Computed values

r²SCAN+rVV10 gives BaCd3S4 (P3_121) a formation energy of -1.17 eV/atom.
r2SCAN meta-GGA gives Co4Si2BP (P1) a formation energy of -0.26 eV/atom.
r2SCAN meta-GGA predicts that NaHf4Nb6Sn4C8 (P2/m) has a formation energy of -0.67 eV/atom.
r²SCAN+rVV10 predicts that Pb2BiTe4 (C2/m) has a formation energy of -0.31 eV/atom.
r2SCAN meta-GGA predicts that Mg2WMoN4 (Pbcm) has a formation energy of -1.07 eV/atom.
r²SCAN+U gives CuFeO3 (Pnma) a formation energy of -1.10 eV/atom.
r2SCAN meta-GGA predicts that LiGeTaWO8 (P-421m) has a formation energy of -2.44 eV/atom.
HSE06 hybrid DFT gives CaB5C2N2H3 (Cm) a formation energy of -0.59 eV/atom.
r2SCAN meta-GGA predicts that HfGe (Fm-3m) has a formation energy of -0.69 eV/atom.
r²SCAN+rVV10 predicts that Ag2Te (P1) has a formation energy of -0.05 eV/atom. Measurements on Ag2Te (P21/c) find a formation enthalpy of -37.2 kJ/mol (298 K).
r²SCAN+U gives Ag3V2O8 (P-1) a formation energy of -1.33 eV/atom.
r2SCAN meta-GGA gives FeSn4 (P4/mmm) a formation energy of 0.14 eV/atom.
r2SCAN meta-GGA gives KMoS2 (P2/m) a formation energy of -0.86 eV/atom.
r2SCAN meta-GGA gives C15 NdIr2 a formation energy of -0.78 eV/atom. Experiment gives NdIr2 (Fd-3m) a formation enthalpy of -202.8 kJ/mol (powder, direct synthesis calorimetry).
r²SCAN+rVV10 predicts that Ag3VS4 (P-43n) has a formation energy of -0.41 eV/atom.
r2SCAN meta-GGA predicts that Fe (Fmmm) has a formation energy of 0.10 eV/atom.
r2SCAN meta-GGA predicts that YWSi (P4/nmm) has a formation energy of -0.49 eV/atom.
r2SCAN meta-GGA predicts that Mg2ReN3 (P-1) (NM calculation) has a formation energy of -0.66 eV/atom.
r2SCAN meta-GGA gives ZrIrAs (P6_3mc) a formation energy of -1.01 eV/atom.
r2SCAN meta-GGA predicts that BaO (Cmcm) has a formation energy of -2.65 eV/atom. As measured, BaO (NaCl type, Fm-3m) has a formation enthalpy of -553.5 kJ/mol (298 K).
r2SCAN meta-GGA gives Sc6Pd16Si7 (Fm-3m) a formation energy of -0.89 eV/atom.
r²SCAN+rVV10 gives TlZr4Te5 (P6_3/mmc) a formation energy of -0.96 eV/atom.
DFT (PBEsol) gives B20 CoGe (P2_13) a formation energy of -0.30 eV/atom.
DFT (PBEsol) predicts that CaScHf2ON3 (P4/nmm) has a formation energy of -2.22 eV/atom.